DFT results

PBE gives LiCuBi2S6 in R3 (+2.4% biaxial strain in the (0001) plane, other dimensions held) a density of states within about 0.2 eV of the Fermi energy of 0.875 states/eV per atom, an energy difference ΔE with respect to the unstrained lattice of 9.249 meV atom⁻¹ and an average in-plane stress (tensile positive) of 2.310 GPa.
PBE predicts that CoGeSb in Pbca, #61 has a volume of 17.9 A^3/atom.
PBEsol gives Ti₃In in Pm3̄m, #221 a volume of 17.3 A^3/atom.
PBEsol predicts that Cd3SSeTe in I4mm has a density ρ of 6.813 g/cm³, an average nearest-neighbour interatomic distance of 2.693 Å, a unit-cell edge length a of 4.014 Å, a length of lattice vector c of 17.42 Å and a ⟨dNN⟩ (Cd site, 6-fold coordination) of 2.866 Å.
WC predicts that PtNi₂ in P2₁/m, #11 (spins ferromagnetic) (remark: doubtful: it includes the strain energy of another functional's geometry) has a ΔHf of -0.02 eV atom⁻¹.
PBE predicts that InGa3AlN5 in Cm (+3% uniaxial strain along [100]) (remark: doubtful) has a mh* (harmonic average over directions) of 0.361 mₑ.
MACE-MPA-0+D3(BJ) (machine-learned potential) gives HfZrO4 in I41/a a volume of 11.3 A^3/atom.
BLYP gives IrPtGeSi in Pm, #6 (-3% biaxial strain in the (001) plane) a density of states within about 0.2 eV of the Fermi energy of 0.159 states/eV per atom.
In the lab, SiC (alpha, wurtzite, P63mc) shows an electron mass of 0.6 m_e (300 K). PBE+D3 gives 21R-carborundum a me* of 0.52 mₑ.
PBEsol gives RuCo in Cmmm, #65 a density of states within about 0.2 eV of the Fermi energy of 1.607 states/eV per atom, a mean Fermi speed of 3.244 10⁵ m/s, a degree of spin polarisation around EF of -20.48 %, a largest atomic spin magnetic moment of 1.555 μB and an energy per atom referenced to the CuPt-type structure of 227.1 meV atom⁻¹.
PBEsol gives Cu4In3GaO8 in P-3m1 a unit-cell edge length a of 3.214 Å, a length of lattice vector c of 23.05 Å, a density ρ of 6.412 g/cm³ and an average nearest-neighbour interatomic distance of 1.904 Å.
Experiment gives ZnTe (F-43m) a volume of 28.22 Å³/atom (diffraction). PET-MAD-S 1.6 (machine-learned potential) gives zinc telluride in P6₃mc, #186 a volume of 28.5 A^3/atom.
PBEsol gives Sc₅BN₆ in P3m1, #156 a calculated band gap of 1.61 eV.
PBEsol gives HfZr2TaSi4 in Pmmm (at 1.5 GPa) a unit-cell edge length a of 3.776 Å, a b-axis length of 4.650 Å, a length of lattice vector c of 7.589 Å, a density ρ of 8.153 g/cm³, an average nearest-neighbour interatomic distance of 2.661 Å and a shortest bond length from Zr to its first coordination sphere of 2.702 Å.
PBEsol predicts that Zr₄VC₅ in R3̄m, #166 (-1.5% biaxial strain in the (0001) plane) has a volume of 11.7 A^3/atom.
SevenNet-l3i5 (machine-learned potential) predicts that Hf₃NbO₈ in Amm2, #38 has a ΔHf of -3.17 eV atom⁻¹.